Task: estimate the GGA-PBE result for orthorhombic BaFe2As4 (No. 70).
Answer: highest spin magnetic moment among all atomic sites 0.920 μ_B

Q: What does LAK give for ilmenite-type potassium metaantimonate (remark: doubtful)?
A: The harmonic average of the effective mass of holes over crystal directions is 4.048 m0.

Task: estimate the HSE06@PBE result for monoclinic SnGeSiO6 (No. 9).
Answer: calculated energy gap 4.60 eV

Task: estimate the GGA-PBE result for WC-type tungsten mononitride (at 8 GPa).
Answer: lowest optical-branch frequency at the BZ center (negative for an imaginary mode) 473.9 cm-1

Task: estimate the PET-OMat-S (machine-learned potential) result for monoclinic Ti2WNiSi4 (No. 6) (ε_biax = -2.4% in the (001) plane).
Answer: strain energy 11.97 meV per atom and avg. in-plane stress (+ = tension) -6.152 GPa

Task: estimate the MACE-MPA-0 (machine-learned potential) result for hexagonal Zr3Fe4Sb2 (No. 189) (under uniaxial strain of +4.5% in the [11-20] direction).
Answer: V/N 18.1 Å^3/atom

Q: What does GGA-PBEsol give for monoclinic Ga3AlAs2Bi2 (No. 8) (remark: without LO-TO splitting)?
A: The highest phonon wavenumber at q = 0 (without LO–TO splitting) is 341 cm-1.

Task: estimate the GGA-PBE result for NaZnP (P4/nmm) (+1.5% uniaxial strain along [001]).
Answer: uniaxial stress (tension positive) 0.850 GPa

Q: What does r²SCAN give for HfTiSiGe (Pmm2) (remark: doubtful: it includes the strain energy of another functional's geometry)?
A: The enthalpy of formation is -0.47 eV/atom.

Q: What does r2SCAN+rVV10 give for tetragonal Hf3TiO8 (No. 115) (remark: doubtful)?
A: The harmonic average of the effective mass of holes over crystal directions is 1.205 m0.

Task: estimate the MACE-MPA-0 (machine-learned potential) result for tetragonal HfZrSi2O8 (No. 119) (ε_biax = +3% in the (001) plane) (remark: without LO-TO splitting).
Answer: highest phonon wavenumber at q = 0 (without LO–TO splitting) 934 cm-1
Experimentally, unstrained HfZrSi2O8 (alloy, I41/amd) has a highest zone-centre phonon of 1014 cm⁻¹ (Raman spectroscopy).

Q: What does r²SCAN give for orthorhombic copper(I) selenide (No. 63) (cell parameters taken from Cu2S)?
A: The mean NN distance is 2.280 angstrom and the average nearest-neighbor distance at the 5-coordinate Se site is 2.291 angstrom.

Task: estimate the DFT-LDA result for stannite copper zinc silicon selenide.
Answer: enthalpy of formation -0.38 eV/atom

Task: estimate the MACE-MPA-0 (machine-learned potential) result for monoclinic FeCoNi2 (No. 8) (ε_biax = +2% in the (001) plane).
Answer: V/N 11.4 Å^3/atom

Q: What does EAM (force field) give for monoclinic Co2PdNi (No. 11)?
A: The K_0 is 171 GPa.

Task: estimate the non-SCC DFTB (tight binding) result for w-BN (P63mc) (+1.5% uniaxial strain along [11-20]).
Answer: V/N 6.5 Å^3/atom
Measurements on unstrained BN (F-43m) find a volume of 5.91 Å³/atom (diffraction).